* CdHgO$_{2}$ (C2/m): r2SCAN volume 16.2 Å³/atom; vs measured: volume = 15.04 Å³/atom (diffraction)
* Sn$_{3}$PbPd$_{2}$ (R3m): r2SCAN volume 23.5 Å³/atom
* SnCs (I4$_{1}$/a): r2SCAN volume 55.0 Å³/atom; vs measured: SnCs (I41/acd): volume = 45.51 Å³/atom (295 K, diffraction)
* Mg(PO$_{2}$F$_{2}$)$_{2}$·2H$_{2}$O (P$\bar{1}$): HSE06+D3 volume 11.0 Å³/atom
* NiLi$_{3}$O$_{2}$F$_{2}$ (I4/mmm): r2SCAN+U volume 8.2 Å³/atom
* HgNa$_{2}$Se$_{4}$ (I$\bar{4}$2d): r2SCAN volume 26.1 Å³/atom
* alpha-V$_{2}$CoO$_{6}$ (C2/m): r2SCAN volume 11.2 Å³/atom; vs measured: V2CoO6 (C2): volume = 11.12 Å³/atom (diffraction)
* Fe$_{2}$CaAs$_{2}$ (I4/mmm): r2SCAN+rVV10 volume 18.3 Å³/atom
* Ag4MoO5 (I-4): r2SCAN volume 16.7 Å³/atom
* GaZnTlO$_{4}$ (R3m): r2SCAN volume 12.3 Å³/atom
* Ni$_{4}$KF$_{12}$ (R3): r2SCAN+U volume 14.6 Å³/atom
* AuLa$_{3}$O$_{4}$ (P4/mmm): HSE06 volume 20.2 Å³/atom
* Zr$_{2}$CaRbF$_{11}$ (Cm): r2SCAN volume 15.4 Å³/atom
* TaBS (R-3m): r2SCAN+rVV10 volume 14.0 Å³/atom
* WCa$_{2}$PN$_{5}$ (Cc): r2SCAN volume 16.2 Å³/atom
* Pt$_{2}$MgU (Fm$\bar{3}$m): r2SCAN volume 19.3 Å³/atom
* tetragonal Ir₂HoSi₂ (I4/mmm): PBE volume 16.5 Å³/atom
* Ti$_{2}$GeO$_{6}$ (C2/m): HSE06 volume 10.5 Å³/atom
* CaOHCl (P6$_{3}$mc): r2SCAN volume 15.9 Å³/atom
* MoCl4 (P-31m): r2SCAN+U+rVV10 volume 25.2 Å³/atom
* elpasolite YNaCs$_{2}$Cl$_{6}$: PBE volume 32.4 Å³/atom; vs measured: volume = 30.97 Å³/atom (diffraction)
* TlAlTe2 (I-4m2): r2SCAN+rVV10 volume 31.8 Å³/atom
* TiTlS$_{2}$ (R3m): r2SCAN+rVV10 volume 20.8 Å³/atom
* MgO$_{2}$H$_{2}$ (Pna2$_{1}$): r2SCAN+rVV10 volume 7.6 Å³/atom; vs measured: MgO2H2 (P-3m1): volume = 8.15 Å³/atom (diffraction)
* alpha-MoMnO$_{4}$: r2SCAN+U volume 14.4 Å³/atom; vs measured: volume = 14.23 Å³/atom (diffraction)
* CeNi9Si4 (I4/mcm): r2SCAN volume 12.2 Å³/atom; vs measured: volume = 12.59 Å³/atom (diffraction)
* LuMnN2 (I-42d): r2SCAN volume 12.2 Å³/atom
* LiMgP (P-43m): LAK volume 18.2 Å³/atom
* ThOBr (R$\bar{3}$m): r2SCAN+rVV10 volume 23.7 Å³/atom
* AuPmSb (P6$_{3}$/mmc): r2SCAN volume 25.6 Å³/atom
* MnCu$_{2}$CaO$_{6}$ (C2/m): r2SCAN+U volume 11.8 Å³/atom
* BeCsF$_{3}$ (Pnma): r2SCAN volume 18.3 Å³/atom; vs measured: volume = 18.54 Å³/atom (diffraction)